Calculated properties

Calculations on Mo2S3Te in Pm, monoclinic with r²SCAN+D3(BJ) yield a ρ_calc of 5.777 g/cc, an average nearest-neighbor distance of 2.451 Å, a lattice parameter along the a axis of 5.612 Å, a b-axis lattice constant of 3.259 Å, a c of 6.777 Å and a β (conventional cell) of 105.5 degrees.
With r2SCAN, we obtain for zinc-blende GaN in F-43m (-0.8% biaxial strain in the (001) plane) a ρ_calc of 6.123 g/cc, an average nearest-neighbor distance of 1.947 Å, a shortest center-to-vertex distance in the Ga coordination polyhedron of 1.947 Å, a longest Ga–X distance (X = first-shell neighbor) of 1.947 Å and a strain along the (001) plane normal of 0.870 %. As measured, unstrained GaN (zincblende, F-43m) has a density of 6.095 g/cm³.
Calculations on Co4Ni6CuAg in I4/mmm, tetragonal with r2SCAN yield a ρ_calc of 9.384 g/cc, an average nearest-neighbor distance of 2.452 Å, a lattice parameter along the a axis of 3.526 Å, a c of 21.62 Å, a mean interatomic distance between copper and its 12 nearest neighbouring atoms of 2.593 Å and a mean interatomic distance between silver and its 12 nearest neighbouring atoms of 2.593 Å.
With r2SCAN, we obtain for TaNbRu in Fmmm, orthorhombic a ρ_calc of 12.07 g/cc, an average nearest-neighbor distance of 2.683 Å, a lattice parameter along the a axis of 5.378 Å, a b-axis lattice constant of 8.715 Å, a c of 8.805 Å and a ⟨d⟩ from the Ru site to its 10 NNs of 2.687 Å.
Calculations on AuTe2S in Cm, monoclinic with r2SCAN yield a ρ_calc of 7.412 g/cc, an average nearest-neighbor distance of 2.524 Å, a lattice parameter along the a axis of 8.283 Å, a b-axis lattice constant of 3.817 Å, a c of 7.316 Å and a β (conventional cell) of 110.3 degrees.
With r2SCAN, we obtain for Ga3AlBAs5 in R3m, rhombohedral a ρ_calc of 4.911 g/cc, an average nearest-neighbor distance of 2.339 Å, a lattice parameter along the a axis of 3.894 Å, a c of 48.01 Å and a mean distance between the As site and its first-shell neighbors of 2.387 Å.
With r2SCAN, we obtain for Y4SeO3F4 in I4mm, tetragonal a ρ_calc of 5.735 g/cc, an average nearest-neighbor distance of 2.328 Å, a lattice parameter along the a axis of 5.054 Å, a c of 12.66 Å, a mean interatomic distance between oxygen and its 5 nearest neighbouring atoms of 2.568 Å and a mean interatomic distance between selenium and its 5 nearest neighbouring atoms of 2.644 Å.
Calculations on ZrTiFeAl3 in R3m with PBEsol yield a ρ_calc of 4.917 g/cc, an average nearest-neighbor distance of 2.647 Å, a mean interatomic distance between zirconium and its 16 nearest neighbouring atoms of 3.018 Å and a mean interatomic distance between titanium and its 16 nearest neighbouring atoms of 3.017 Å.
With HSE06, we obtain for K6O2S in P-31m, trigonal (at 6 gigapascals) a ρ_calc of 2.349 g/cc, an average nearest-neighbor distance of 2.566 Å, a shortest center-to-vertex distance in the K coordination polyhedron of 2.525 Å, a longest K–X distance (X = first-shell neighbor) of 2.525 Å and a volume change of -23.96 %.
With PBEsol, we obtain for Cs3OI in Pm-3m a ρ_calc of 4.589 g/cc, an average nearest-neighbor distance of 3.145 Å, a lattice parameter along the a axis of 5.809 Å and a ⟨d⟩ from the Cs site to its 2 NNs of 2.904 Å.
With HSE06, we obtain for palmierite-type strontium orthovanadate a ρ_calc of 4.459 g/cc, an average nearest-neighbor distance of 1.873 Å, a lattice parameter along the a axis of 5.635 Å, a c of 20.02 Å and a mean interatomic distance between strontium and its 6 nearest neighbouring atoms of 2.646 Å. Experimentally, it has a = 5.619, c = 20.105 Å (powder, 295 K, combined X-ray and neutron Rietveld refinement).
Calculations on Ag2ZnPbSe4 in I-4 with r2SCAN yield a ρ_calc of 6.151 g/cc, an average nearest-neighbor distance of 2.531 Å, a lattice parameter along the a axis of 6.086 Å, a c of 11.72 Å and a ⟨d⟩ from the Pb site to its 4 NNs of 2.684 Å.
Calculations on LiTi2C in R3m, rhombohedral with r2SCAN yield a ρ_calc of 3.104 g/cc, an average nearest-neighbor distance of 2.337 Å, a lattice parameter along the a axis of 3.054 Å, a c of 22.79 Å and a ⟨d⟩ from the Li site to its 12 NNs of 3.123 Å.
With PBEsol, we obtain for LaPdAs2 in R-3m, rhombohedral a ρ_calc of 7.936 g/cc, an average nearest-neighbor distance of 2.722 Å, a lattice parameter along the a axis of 4.299 Å, a c of 15.50 Å and a ⟨d⟩ from the Pd site to its 6 NNs of 2.616 Å.
Calculations on LiHTe in P21/m, monoclinic with PBEsol yield a ρ_calc of 4.001 g/cc, an average nearest-neighbor distance of 1.949 Å, a lattice parameter along the a axis of 4.117 Å, a b-axis lattice constant of 4.415 Å, a c of 6.292 Å and a β (conventional cell) of 100.4 degrees.
Calculations on hexagonal lithium zinc antimonide with r2SCAN yield a ρ_calc of 5.320 g/cc, an average nearest-neighbor distance of 2.730 Å, a lattice parameter along the a axis of 4.418 Å, a c of 7.167 Å and a ⟨d⟩ from the Zn site to its 7 NNs of 2.751 Å. Experiment gives LiZnSb (P63mc) a density of 5.222 g/cm³ (GaGeLi type) and a = 4.428, c = 7.154 Å (powder XRD).
With r2SCAN, we obtain for YNbSe4 in I41/a, tetragonal a ρ_calc of 5.197 g/cc, an average nearest-neighbor distance of 2.512 Å, a lattice parameter along the a axis of 6.595 Å, a c of 14.62 Å and a mean distance between the Se site and its first-shell neighbors of 2.422 Å.
With PBEsol, we obtain for Rb2HgSe2 in I4/mmm, tetragonal a ρ_calc of 4.273 g/cc, an average nearest-neighbor distance of 2.819 Å, a lattice parameter along the a axis of 4.918 Å and a ⟨d⟩ from the Rb site to its 5 NNs of 3.470 Å.
With r²SCAN+D3(BJ), we obtain for La2Pt2IBr in C2/m, monoclinic a ρ_calc of 7.787 g/cc, an average nearest-neighbor distance of 2.951 Å, a lattice parameter along the a axis of 23.72 Å, a b-axis lattice constant of 4.362 Å, a c of 7.523 Å and a β (conventional cell) of 106.5 degrees.
With PBEsol, we obtain for Ba2P in Pnnm, orthorhombic a ρ_calc of 3.837 g/cc, an average nearest-neighbor distance of 3.157 Å, a lattice parameter along the a axis of 7.552 Å, a b-axis lattice constant of 7.581 Å, a c of 4.620 Å and a ⟨d⟩ from the Ba site to its 3 NNs of 3.171 Å.
Calculations on In3Al3As3N2Sb in Cm, monoclinic with r2SCAN yield a ρ_calc of 5.198 g/cc, an average nearest-neighbor distance of 2.214 Å, a lattice parameter along the a axis of 13.00 Å, a b-axis lattice constant of 3.933 Å, a c of 10.96 Å and a β (conventional cell) of 114.2 degrees.
Calculations on PbSbTe3 in P21/m with r²SCAN+rVV10 yield a ρ_calc of 7.181 g/cc, an average nearest-neighbor distance of 3.009 Å, a lattice parameter along the a axis of 7.382 Å, a b-axis lattice constant of 4.403 Å, a c of 10.26 Å and a β (conventional cell) of 99.23 degrees.
With r2SCAN, we obtain for Hf4Pt4ZnHg3 in P-1, triclinic a ρ_calc of 16.27 g/cc, an average nearest-neighbor distance of 2.719 Å, a lattice parameter along the a axis of 4.927 Å, a b-axis lattice constant of 7.182 Å, a c of 7.184 Å and a mean interatomic distance between zinc and its 12 nearest neighbouring atoms of 2.949 Å.
Calculations on Ti4B3C in Cm, monoclinic with r2SCAN yield a ρ_calc of 4.807 g/cc, an average nearest-neighbor distance of 2.033 Å, a lattice parameter along the a axis of 6.507 Å, a b-axis lattice constant of 5.966 Å, a c of 4.502 Å and a β (conventional cell) of 111.2 degrees.
With r2SCAN, we obtain for ZrTiN2 in P-6 a ρ_calc of 5.876 g/cc, an average nearest-neighbor distance of 2.101 Å, a lattice parameter along the a axis of 5.282 Å, a c of 5.863 Å and a mean distance between the Ti site and its first-shell neighbors of 2.116 Å.
With r2SCAN, we obtain for MgSnZn2Te4 in C2/m, monoclinic a ρ_calc of 6.208 g/cc, an average nearest-neighbor distance of 2.935 Å, a lattice parameter along the a axis of 13.96 Å, a b-axis lattice constant of 4.195 Å, a c of 7.273 Å and a β (conventional cell) of 100.1 degrees.
Calculations on RbCs2TeF in P4/mmm, tetragonal with HSE06 yield a ρ_calc of 4.282 g/cc, an average nearest-neighbor distance of 3.115 Å, a lattice parameter along the a axis of 5.832 Å, a c of 5.675 Å and a ⟨d⟩ from the Cs site to its 2 NNs of 2.916 Å.
With r2SCAN, we obtain for Cd4Se3O in P-43m, cubic a ρ_calc of 5.776 g/cc, an average nearest-neighbor distance of 2.405 Å, a lattice parameter along the a axis of 5.867 Å, a mean interatomic distance between selenium and its 4 nearest neighbouring atoms of 2.648 Å and a mean interatomic distance between oxygen and its 4 nearest neighbouring atoms of 2.260 Å.
With PBEsol, we obtain for Co3Pt6NiPd2 in P-1, triclinic a ρ_calc of 16.36 g/cc, an average nearest-neighbor distance of 2.638 Å, a lattice parameter along the a axis of 5.360 Å, a b-axis lattice constant of 5.386 Å, a c of 5.985 Å and a mean interatomic distance between nickel and its 12 nearest neighbouring atoms of 2.663 Å.
Calculations on CdZn3W4O16 in P2, monoclinic with r2SCAN yield a ρ_calc of 7.914 g/cc, an average nearest-neighbor distance of 1.874 Å, a lattice parameter along the a axis of 6.816 Å, a b-axis lattice constant of 5.783 Å, a c of 6.925 Å and a β (conventional cell) of 92.40 degrees.
With r2SCAN, we obtain for calcium fluoride in Pnma, orthorhombic a ρ_calc of 3.522 g/cc, an average nearest-neighbor distance of 2.310 Å, a lattice parameter along the a axis of 5.927 Å, a b-axis lattice constant of 3.563 Å, a c of 6.972 Å and a shortest interatomic distance involving Ca of 2.288 Å. Experiment gives CaF2 (Pnma) a = 6.018, b = 3.614, c = 7.023 Å (single crystal, single-crystal X-ray diffraction, on the paper's own axes). Experiment gives CaF2 (Fm-3m) a density of 3.19 g/cm³ (298 K, Eu-activated).
Calculations on Pb7Si in P-43m, cubic with r2SCAN yield a ρ_calc of 7.927 g/cc, an average nearest-neighbor distance of 2.841 Å, a lattice parameter along the a axis of 6.766 Å and a ⟨d⟩ from the Pb site to its 4 NNs of 2.960 Å.